α-quartz silicon dioxide (0001) (P3$_2$21) (film thickness 9.1 Å) was studied in HSE06@PBE, where its IP equals 9.76 eV. As measured, SiO2 (amorphous) has an ionisation energy of 9.4 eV.
Within PBE0@PBE, a (11$\bar{2}$0)-oriented surface of magnesium silicon nitride (MgSiN$_2$) (P3m1) (film thickness 4.7 Å) is found to have an IP of 6.42 eV.
Within vdW-DF2, Cs$_2$Au$_2$Br$_3$Cl$_3$ (110) (Fmm2) (film thickness 12.0 Å) (remark: doubtful: the k-mesh, or the interpolation on it, may be too coarse) is found to have an IP of 6.63 eV.
A (11$\bar{2}$0)-oriented surface of geikielite (magnesium metatitanate) (R$\bar{3}$) (film thickness 7.6 Å) was studied in LDA+U, where its IP equals 6.95 eV.
Within HSE06, a 2D sheet of CrIBr$_2$ is found to have an IP of 7.04 eV.
Within PW91, zinc-blende gallium(III) arsenide (110) (film thickness 6.0 Å) is found to have an IP of 4.94 eV. As measured, the (110) surface of GaAs (F-43m) has an ionisation energy of 5.56 eV (single crystal, (110) face, cleaved surface, photoelectric yield).
MgZnO$_2$ (10$\bar{1}$0) (R$\bar{3}$m) (film thickness 4.4 Å) was studied in PBE, where its IP equals 4.17 eV.
BaCdPF (100) (P4/nmm) (film thickness 10.9 Å) was studied in PBEsol, where its IP equals 3.67 eV.
Within PBEsol, a (010)-oriented surface of HZO (HfZrO$_4$) (Pmmn) (film thickness 3.6 Å) is found to have an IP of 6.14 eV.
A 2D sheet of In$_2$SSe was studied in revPBE (remark: doubtful), where its IP equals 6.29 eV.
InGaAlAs$_3$ (11$\bar{2}$0) (P3m1) (film thickness 8.2 Å) was studied in PBEsol, where its IP equals 5.12 eV.
KYS$_2$ (11$\bar{2}$0) (R$\bar{3}$m) (film thickness 10.1 Å) was studied in r²SCAN, where its IP equals 4.65 eV.
Within HSE06, the (11-20) surface of wurtzite AlP (P63mc) (11.7 Å film) is found to have an IP of 6.26 eV.
Hg$_2$ZnSeTe$_2$ (100) (Imm2) (film thickness 8.8 Å) was studied in PBEsol, where its IP equals 5.06 eV.
A 2D sheet of Bi$_5$SbSe$_9$ was studied in PBEsol, where its IP equals 5.77 eV.
Within PBE, In$_2$GaSbAs$_2$ (11$\bar{2}$0) (P3m1) (film thickness 4.4 Å) is found to have an IP of 5.02 eV.
A (11$\bar{2}$0)-oriented surface of IGZO (InGaZnO$_4$) (R3m) (film thickness 5.0 Å) was studied in LDA (remark: doubtful: the cells may differ in a second way, such as a distortion that only some of them made, so their differences needn't come from the stated change), where its IP equals 6.05 eV.
Within LDA, zinc-blende boron arsenide (110) (film thickness 15.3 Å) is found to have an IP of 5.26 eV.
A (100)-oriented slab of titania (TiO$_2$) (around 9 Å in thickness) was studied in PBE, where its IP equals 7.67 eV.
A (10$\bar{1}$0)-oriented surface of rubidium hexafluorostannate (Rb$_2$SnF$_6$) (P$\bar{3}$m1) (film thickness 5.4 Å) was studied in PBEsol, where its IP equals 6.83 eV.
Within PBEsol+D3, the (10-10) surface of 2H-SiC (P63mc) (8.0 Å film, hydrogen-capped) is found to have an IP of 4.96 eV.
sphalerite zinc telluride (110) (film thickness 10.7 Å) was studied in HSE06@PBE, where its IP equals 5.63 eV. Experiment gives the (110) surface of ZnTe (F-43m) an ionisation energy of 5.75 eV ((110) face).
RbLuSe$_2$ (11$\bar{2}$0) (R$\bar{3}$m) (film thickness 6.2 Å) was studied in HSE06@PBE, where its IP equals 4.63 eV.
Within LDA, a free-standing 2D crystal of Bi₂SSeTe (remark: doubtful) is found to have an IP of 6.08 eV.
Within HSE06, a 2D sheet of InGaSSe (remark: doubtful) is found to have an IP of 6.60 eV.
PbSnSSe (11$\bar{2}$0) (R3m) (film thickness 8.4 Å) was studied in PBEsol, where its IP equals 4.49 eV.
Within HSE06@PBE, a 2D sheet of α-germanium monoselenide (N = 2 layers) is found to have an IP of 5.00 eV. When GeSe (orthorhombic layered, Pnma) is measured, the ionisation energy is 5.48 eV (XPS).
cinnabar-type cadmium telluride (10$\bar{1}$0) (film thickness 9.1 Å) was studied in r²SCAN, where its IP equals 5.25 eV. Measurements on CdTe (F-43m) find an ionisation energy of 5.9 eV (sum of gap and electron affinity).
Within r2SCAN+D4, a 2D sheet of BiAlS$_3$ (P3m1) (1-layer) (remark: doubtful) is found to have an IP of 5.24 eV.
A 2D sheet of SnBiSbS$_4$ was studied in PBEsol (remark: doubtful), where its IP equals 5.78 eV.
Within PBE, ramsdellite manganese dioxide (001) (film thickness 6.9 Å) (remark: not the ground state) is found to have an IP of 6.72 eV.
Ge$_2$BiSbTe$_5$ (010) (Cm) (film thickness 9.1 Å) was studied in PBEsol, where its IP equals 4.51 eV.